DFT results

Ca4Al6O12S in I-43m was studied in r²SCAN, where its mean atomic volume equals 16.0 Å^3/atom.
Ca3Mn2O7 in Cmc21 was studied in r²SCAN+U, where its mean atomic volume equals 11.1 Å^3/atom. As measured, it has a volume of 11.10 Å³/atom (298 K, diffraction).
Within r²SCAN, CrPtO₄ in Cmmm is found to have a mean atomic volume of 10.2 Å^3/atom.
Within r²SCAN, BaSrMgSi2O7 in P21 is found to have a mean atomic volume of 14.5 Å^3/atom.
Fe₂LiF₆ in P4₂nm was studied in r²SCAN+U, where its mean atomic volume equals 11.2 Å^3/atom. When it is measured, the volume is 11.34 Å³/atom (diffraction).
Within r²SCAN, Cu₁₅Y₄GdBa₁₀O₃₅ in Pmmm is found to have a mean atomic volume of 13.2 Å^3/atom.
Au4In3Sn2Sb in P3m1 was studied in PBEsol, where its mean atomic volume equals 23.4 Å^3/atom.
Ir₃YB₂ in P6/mmm was studied in r²SCAN, where its mean atomic volume equals 13.4 Å^3/atom. Experiment gives Ir3YB2 (C2/m) a volume of 13.18 Å³/atom (diffraction).
Pd₂BiTe₃ in P3̄m1 was studied in r²SCAN+rVV10, where its mean atomic volume equals 25.1 Å^3/atom.
Within r²SCAN, Pt₆Si₅ in P2₁/m is found to have a mean atomic volume of 15.3 Å^3/atom.
CdMg₂TeSe₂ in Cmc2₁ was studied in r²SCAN, where its mean atomic volume equals 29.2 Å^3/atom.
Within r²SCAN, SrAgF4 in I4/mcm is found to have a mean atomic volume of 15.4 Å^3/atom.
AgGa(SO4)2 in C2/m was studied in r²SCAN+rVV10, where its mean atomic volume equals 11.9 Å^3/atom.
Within r²SCAN+U, stoiberite (V₂Cu₅O₁₀) is found to have a mean atomic volume of 11.6 Å^3/atom. Experimentally, V2Cu5O10 (P21/c) has a volume of 11.50 Å³/atom (diffraction).
Within r²SCAN, Pt₂DySi₂ in I4/mmm is found to have a mean atomic volume of 17.0 Å^3/atom.
PdSO₃ in P2₁/m was studied in vdW-DF3-opt2, where its mean atomic volume equals 14.3 Å^3/atom.
Within HSE06, CoAl3O6 in R3 is found to have a mean atomic volume of 8.4 Å^3/atom.
Pt₆LaB₂ in P6/mmm was studied in r²SCAN, where its mean atomic volume equals 16.9 Å^3/atom.
MoZrN in P4/nmm was studied in r²SCAN, where its mean atomic volume equals 13.5 Å^3/atom.
Within r²SCAN, Os₂LuNd₂ in Immm is found to have a mean atomic volume of 24.3 Å^3/atom.
Within r²SCAN+rVV10, RbSe₄ in Pbcm is found to have a mean atomic volume of 31.1 Å^3/atom.
Ni₈Fe in I4/mmm was studied in r²SCAN, where its mean atomic volume equals 10.6 Å^3/atom.
Within r²SCAN, 4H-SiC in P6₃mc is found to have a mean atomic volume of 10.3 Å^3/atom. In the lab, SiC (51-layer polytype, R3m) shows a volume of 10.34 Å³/atom (diffraction).
Co₂BaGe₂ in I4/mmm was studied in PBEsol, where its mean atomic volume equals 18.8 Å^3/atom.
Within r²SCAN, Ga₂NiHf₆ in P6̄2m is found to have a mean atomic volume of 19.2 Å^3/atom.
Co2Pd3 in R-3m was studied in r²SCAN, where its mean atomic volume equals 13.5 Å^3/atom.
Co₂U₃Si₇ in Cmmm was studied in r²SCAN, where its mean atomic volume equals 16.4 Å^3/atom.
WMg₂O₅ in C2/c was studied in r²SCAN, where its mean atomic volume equals 11.0 Å^3/atom.
Within r²SCAN, BeTa₂Si in P2₁/m is found to have a mean atomic volume of 13.9 Å^3/atom.
Within r²SCAN, Cs2V4O9 in I-42d is found to have a mean atomic volume of 16.6 Å^3/atom.
Sr2NiRh in R3m was studied in r²SCAN, where its mean atomic volume equals 30.8 Å^3/atom.
Within r²SCAN, FeRb₃O₃ in C2/m is found to have a mean atomic volume of 20.0 Å^3/atom.